Simulation summary

## NaTlCl4 [I4_1/a, #88]
r2SCAN meta-GGA results
electron band mass: 0.51 m_e

## Rh3Cu [P-6m2], (11-20) surface, 5.3 Å film
DFT (PBEsol) results
density of states within about 0.2 eV of the Fermi energy: 1.777 states/eV per atom

## Ca6PtO8 [Fm-3m, #225], sulfur at the oxygen position (6-fold site), site fraction 1/32
DD-r2SCANH results
calculated widest band gap in the vicinity of the Fermi level: 4.607 eV
calculated ε(lowest unoccupied) − ε(highest occupied): 4.607 eV

## RhPdCuAl [F-43m, #216], neutral rhodium-site vacancy, 32-atom simulation cell, with respect to the elemental phases
PET-OMAD-S (machine-learned potential) results
defect formation energy: 1.35 eV

## CsNaTiO3 [Cmcm], H substituting for O (6-fold site), 1 in 18
DFT-LDA results
remark: doubtful: it includes the strain energy of another functional's geometry
substitution energy E_sub: 5.77 eV

## HfZrTa2Si2 [I4mm, #107]
r2SCAN meta-GGA results
E_form: -0.73 eV per atom

## CaAl2Te4 [P4/nbm, #125]
PET-OMat-S (machine-learned potential) results
compression modulus: 25 GPa

## AgBiF4 [P4/mmm, #123], (101) facet, thickness t = 9.8 Å
r2SCAN meta-GGA results
ionisation energy: 6.30 eV

## HfCoSi [Pnma, #62], aluminum at the cobalt position, with 25% aluminum
r2SCAN+SOC results
density of states within about 0.4 eV of the Fermi energy: 0.502 states/eV per atom

## Al4P2AsSb [P3m1], (11-20) surface, 10.0 Å film
HSE06 hybrid DFT results
ionisation energy: 5.37 eV

## chalcopyrite zinc tin diphosphide
HSE06 hybrid DFT results
calculated widest band gap in the vicinity of the Fermi level: 1.716 eV
calculated ε(lowest unoccupied) − ε(highest occupied): 1.716 eV
experiment: band gap 1.6 eV (chalcopyrite, direct, approximate value)

## MnAu2Ga [Fm-3m, #225]
WC results
net magnetization: 0.99 μB per atom

## Ta2NbRu4Co5 [Pm, #6], neutral cobalt-site vacancy (next to 4 Co, 2 Nb, 4 Ru and 2 Ta), 24 atoms per supercell
rVV10 results
density of states within about 0.4 eV of the Fermi energy: 1.139 states/eV per atom

## Sr3Pt4Zn4 [I-42m], neutral Sr vacancy, 33-atom cell
r2SCAN meta-GGA results
density of states within about 0.4 eV of the Fermi energy: 0.341 states/eV per atom

## Mn2Ga5 [P4/mbm, #127], (100) facet, thickness t = 13.0 Å
DFT-LDA results
net magnetization: 0.64 μB per atom

## NbCr4Ga [F-43m, #216], silicon at the gallium position, site fraction 1/4
HSE06 hybrid DFT results
density of states within about 0.4 eV of the Fermi energy: 0.354 states/eV per atom

## ZrSe2 (zirconium(IV) selenide) [P6_3mc, #186], freestanding sheet, layer count 1
HSE06+D3 results
ionisation energy: 6.18 eV
experiment: ZrSe2 (P-3m1): ionisation energy 6.12 eV (single crystal, (001) face, photoemission)

## TaNb3N4O4 [Cm]
DFT (PBEsol) results
calculated VBM–CBM gap: 1.79 eV

## Zn5S2Te3 [I-4m2, #119]
r2SCAN meta-GGA results
cell volume per atom: 24.7 Å3/atom

## SrMg2PtIn [I4mm], Hg substituting for In, 1 in 5
r2SCAN meta-GGA results
substitution energy E_sub: -0.18 eV

## PrScPt2Ge2 [C2/m, #12]
DFT (PBEsol) results
net magnetization: 0.33 μB per atom

## SrMgCu10 [Pmmm, #47], neutral copper interstitial, 24 atoms per supercell
DFT (PBEsol) results
density of states within about 0.4 eV of the Fermi energy: 0.336 states/eV per atom

## FeCoPt [P-6m2, #187], (11-20) facet, thickness t = 10.2 Å
DFT (PBEsol) results
surface energy: 2.22 J/m^2

## Ba5Sr5Mg2 [C2/m, #12], neutral strontium-site vacancy (12-fold site), 36 atoms per supercell
r2SCAN meta-GGA results
density of states within about 0.4 eV of the Fermi energy: 1.342 states/eV per atom

## ScHfN [P3m1, #156], (11-20) facet, thickness t = 4.8 Å
r2SCAN+SOC results
calculated VBM–CBM gap: 0.00 eV

## SiBi4Te7 [P-3m1, #164], tin at the bismuth position (site 1 of 2), site fraction 1/16
r2SCAN+rVV10 results
calculated widest band gap in the vicinity of the Fermi level: 0.510 eV
calculated ε(lowest unoccupied) − ε(highest occupied): 0.000 eV

## Rb2NaMnF6 [I4/mmm, #139]
r2SCAN meta-GGA results
net magnetization: 0.40 μB per atom

## hcp metallic silver [P6_3/mmc, #194], substitutional tantalum, site fraction 1/36
DFT (PBEsol) results
density of states within about 0.4 eV of the Fermi energy: 0.367 states/eV per atom

## VMoIr10 [Imm2, #44]
r2SCAN meta-GGA results
average distance from V to its 12 nearest neighbors: 2.716 angstrom

## KLi2F3 [I4/mmm], neutral F vacancy (4-fold site), 54-atom cell, from the pure elements
HSE06 hybrid DFT results
remark: doubtful: it includes the strain energy of another functional's geometry
defect formation energy: 6.95 eV

## Ti3Ni [P4/mmm, #123]
vdW-DF-cx results
density of states within about 0.4 eV of the Fermi energy: 1.180 states/eV per atom

## W2Cr [Cmcm, #63], (001) facet, thickness t = 10.9 Å
r2SCAN meta-GGA results
density of states within about 0.2 eV of the Fermi energy: 0.705 states/eV per atom